Within DFT (r2SCAN), Cu₃Mn₄LuO₁₂ [Im-3] is found to have a magnetic moment of 0.80 μB per atom. PtW₃S₂Se₆ [P3m1] was studied in PBE+D3(BJ), where its elastic constant C33 equals 61.58 GPa, its elastic constant C44 equals 20.02 GPa and its Poisson's ratio (Hill average) equals 0.214. half-Heusler NiHfSi (-2.25% biaxial strain in the (001) plane) was studied in PW91 (remark: without LO-TO splitting), where its highest zone-center phonon equals 330 cm⁻¹. Within WC, SnZnS₂ [R-3m] is found to have an elastic constant C44 of 39.20 GPa, a Poisson's ratio (Hill average) of 0.337, a longitudinal speed of sound in a polycrystal of 4.763 km/s, a transverse speed of sound in a polycrystal of 2.364 km/s and an elastic Debye temperature of 292.0 K. ordered Hf₀.₅Zr₀.₅O₂ [Pc] was studied in PBE0@PBE, where its theoretical smallest direct gap equals 6.488 eV. ordered K₀.₅Li₀.₅TaO₃ [R3] (at 6 GPa) was studied in SevenNet-l3i5+D3(BJ) (machine-learned potential), where its volume equals 11.7 Å³ per atom. Within DFT-LDA, AlGa₃N₃P [P3m1] (+6.75% shear strain between [0001] and [1-100]) is found to have a density of states within about 0.2 eV of the Fermi level of 0.056 states/eV per atom, an energy relative to the unstrained cell of 11.83 meV/atom and a shear stress of 4.266 GPa. Ba2ZrTiO6 [Pmm2] (at 6 GPa) was studied in DFT (PBEsol), where its longest distance from Ti to its first shell of neighbours equals 2.034 Å and its change in volume equals -3.611 %. Within DFT (r2SCAN), MgS (magnesium sulfide) [P6₃mc] (+2% biaxial strain in the (0001) plane) (remark: without LO-TO splitting) is found to have a highest zone-center phonon of 415 cm⁻¹. When unstrained MgS (Fm-3m) is measured, the highest zone-centre phonon is 240 cm⁻¹ (infrared spectroscopy). Within DFT (PBEsol), ordered CuAl₀.₅Ga₀.₅O₂ [Imm2] is found to have a theoretical smallest direct gap of 1.509 eV. Within SevenNet-l3i5 (machine-learned potential), hcp Au [P63/mmc] (+1% biaxial strain in the (11-20) plane, other dimensions held) is found to have an energy relative to the unstrained cell of 3.023 meV/atom and a mean in-plane stress, positive in tension of 2.590 GPa. ordered PbHf₀.₅Ti₀.₅O₃ [P4/mmm] was studied in DFT (PBE), where its formation energy equals -2.36 eV per atom. Within MACE-MPA-0 (machine-learned potential), B1 yttrium phosphide (remark: without LO-TO splitting) is found to have a highest zone-center phonon of 240 cm⁻¹. ordered In₀.₂Ga₀.₈P₀.₄Sb₀.₆ [R3m] (+1.5% biaxial strain in the (0001) plane) was studied in DFT (PBEsol), where its density of states within about 0.2 eV of the Fermi level equals 0.036 states/eV per atom, its energy relative to the unstrained cell equals 4.379 meV/atom and its mean in-plane stress, positive in tension equals 1.830 GPa. Within DFT (PBEsol), In₄PN₃ [P-43m] (remark: doubtful) is found to have a shear modulus (Hill average) of 40.00 GPa, a Young's modulus (Hill average) of 107.0 GPa, an elastic constant C11 of 142.4 GPa, an elastic constant C12 of 93.11 GPa, an elastic constant C44 of 55.30 GPa and a Poisson's ratio (Hill average) of 0.337. β-Si3N4 [P63/m] (+1.6% biaxial strain in the (0001) plane) was studied in hybrid DFT (HSE06), where its theoretical smallest direct gap equals 6.115 eV. Experiment gives unstrained Si3N4 (γ, spinel, Fd-3m) a band gap of 5.05 eV. Within r2SCAN+D4, CrB-type YbSi [Cmcm] (remark: doubtful: it includes the strain energy of another functional's geometry) is found to have a formation energy of -0.70 eV per atom. In experiments on YbSi (Cmcm), the formation enthalpy is -102.2 kJ/mol (298 K, Knudsen effusion mass spectrometry and weight loss). Mn₂CaSb₂ [P-3m1] (at 4 GPa) was studied in DFT (r2SCAN), where its volume equals 24.5 Å³ per atom. Within revPBE, Al₈Ag₂PtRu [C2] (on the lattice of RuPtCu2Al8) is found to have a density of states within about 0.4 eV of the Fermi level of 0.434 states/eV per atom. GaInO₃ [Cm] (-3% uniaxial strain along [010]) was studied in PET-OMAD-S (machine-learned potential), where its energy relative to the unstrained cell equals 7.764 meV/atom and its uniaxial stress, positive in tension equals -6.944 GPa. InGaAsSb [R3m] was studied in DFT (PBE), where its formation energy equals -0.21 eV per atom. ordered ZnS₀.₈Se₀.₂ [I-4m2] (+2.4% biaxial strain in the (001) plane) was studied in DFT (r2SCAN), where its volume equals 20.5 Å³ per atom. NiPtRu₂ [P3m1] was studied in PW91 (remark: doubtful: it includes the strain energy of another functional's geometry), where its formation energy equals 0.03 eV per atom. Within PBE+SOC, tetragonal rutile tin dioxide (+1.5% shear strain between [100] and [001]) (remark: without LO-TO splitting) is found to have a highest zone-center phonon of 707 cm⁻¹. In the lab, unstrained SnO2 (rutile, P42/mnm) shows a highest zone-centre phonon of 779.2 cm⁻¹ (powder, Raman).